PBEsol run on TiTaPt2Al4 (space group Pmm2), neutral Ta-on-Al antisite (site 2 of 4), 32-atom cell, from the pure elements finished: ΔEf = 0.18 eV
EAM (force field) run on NiTi (space group I4/mmm, No. 139) (remark: doubtful) finished: volume per atom = 14.1 Å³ per atom; vs experimental value: NiTi (P21/m): volume = 13.68 Å³/atom (diffraction)
r2SCAN+rVV10 run on MgPb2S2Se(11-20) slab (space group P3m1, No. 156), 6.1 Å film finished: VBM depth below vacuum = 4.85 eV
PBEsol run on Nb3Co4Ag (space group C2/m, No. 12) finished: DOS near EF (about ±0.4 eV) = 0.926 states/eV per atom, degree of spin polarisation around EF = 1.00 %, maximum local spin moment = 1.005 μB
HSE06 run on Sn2Ge3SeTe4 (space group R3m) finished: calculated lowest direct bandgap = 0.809 eV
r2SCAN+D3(BJ)-ATM run on ordered CuIn0.5Al0.5Te2 (space group I-4, No. 82), Ge_In, 1 in 5 finished: maximum local spin moment = 0.090 μB
vdW-DF-cx run on Y2Ir3Ga (space group R-3m, No. 166), Ge_Ga, 1 in 4 (remark: doubtful: it includes the strain energy of another functional's geometry) finished: substitution energy E_sub = -0.04 eV
PBEsol run on TiCoAl (space group I4mm, No. 107), neutral V_Ti, 27-atom cell, from the pure elements finished: ΔEf = 2.44 eV